Crystal & Space group & Case & Theory & Remark & Result & observed \\
\hline
tetragonal Cu$_{2}$AlBS$_{4}$ & I$\bar{4}$ & - & r2SCAN & - & phonon thermal conductivity κ$_{ph}$ in the direction where it is highest, from the Boltzmann equation with r2SCAN at 300 K 8.01 W m-1 K-1 & - \\
tetragonal Nb$_{5}$Si$_{4}$ & P4$_{1}$2$_{1}$2 & - & r2SCAN & - & mass density 6.74 g/cc; E$_{hull}$ (compound itself excluded from the hull) 44 meV/atom; crystal binding energy relative to isolated atoms 6.29 eV per atom; Fermi-level density of states 0.58 per eV per atom & - \\
B20 nickel monosilicide & P2$_{1}$3 & - & PBEsol & - & volume per atom 11.2 Å3/atom & NiSi (Pnma): volume 12.09 Å³/atom (diffraction) \\
Lu3Pt4 & R-3 & - & linear response in r²SCAN & - & electron-phonon coupling constant λ (r2SCAN) 0.31 & - \\
Ti2SnO6 & P-31m & - & B3LYP & without LO-TO splitting & highest phonon wavenumber at q = 0 (without LO–TO splitting) 733 cm⁻¹ & - \\
La5SbTe3I & I4mm & - & r²SCAN+rVV10 & - & net magnetization 0.00 μB per atom & - \\
triclinic YZr$_{4}$O$_{9}$ & P1 & - & r²SCAN with independent particles and HSE06's gap, where absorption reaches 1 per μm & by direct transitions alone, 0.13 eV above the indirect gap & absorption onset (α = 1 μm⁻¹) 1.09 eV & - \\
Na2ZrTe3 & C2/m & - & HSE06 & - & computed direct gap E$_{g}$^dir 1.55 eV & - \\
GaAlN2 & Pmc21 & (010) surface & r2SCAN & - & ionisation energy 5.99 eV & - \\
cubic vanadium nitride & - & - & r2SCAN & - & current spin polarization P (majority minus minority) 0.00 %; smallest unscreened plasma frequency for any polarisation direction 5.29 eV; largest plasma energy ħω_p along any direction 5.29 eV; resistivity–mean free path product 6.5 10⁻¹⁶ Ω m²; minimum ρλ over the transport axes 6.5 10⁻¹⁶ Ω m²; ρλ along the worst axis 6.5 10⁻¹⁶ Ω m² & - \\
Ni2GeO4 & Fd-3m & temperature: 300, mass of: Ge, mass: 28.1 & Boltzmann equation in the hybrid HSE06, with Ge's mass set to 28.1 & - & mean relative phonon linewidth at 300 K (BTE, HSE06, one element's mass changed) 1.04 %; relative coherence contribution to the lattice thermal conductivity at 300 K (BTE, HSE06, mass of one element modified) 1.54 %; 4ph share of the total scattering rate of heat-carrying phonons at 300 K (HSE06 phonon BTE, mass substitution on one element) 3.3 %; phonon mean free path at 50% cumulative lattice thermal conductivity at 300 K (BTE, HSE06, one element's mass changed) 166.7 nm & - \\
monoclinic LiNi$_{3}$AlO$_{5}$ & C2/m & - & r²SCAN+U & - & phonon mean free path at 50% cumulative lattice thermal conductivity at 300 K (BTE, r2SCAN+U) 51.5 nm; four-phonon contribution to the total scattering rate of heat-carrying phonons at 300 K (BTE, r2SCAN+U) 10.0 % & - \\
monoclinic Na$_{2}$MgSnS$_{4}$ & C2 & - & r²SCAN+rVV10 & - & volume per atom 22.5 Å3/atom & - \\
trigonal BiAlTeO$_{6}$ (10$\bar{1}$1) & P312 & - & r2SCAN & may be polar & surface energy per unit area 1.17 J/m2 & - \\
orthorhombic TaRu$_{2}$ (011) & Pnma & - & r²SCAN+rVV10 & - & surface energy per unit area 3.41 J/m2 & - \\
monoclinic LaTcN$_{3}$ & C2/c & - & r2SCAN & - & net magnetization 0.00 μB per atom & - \\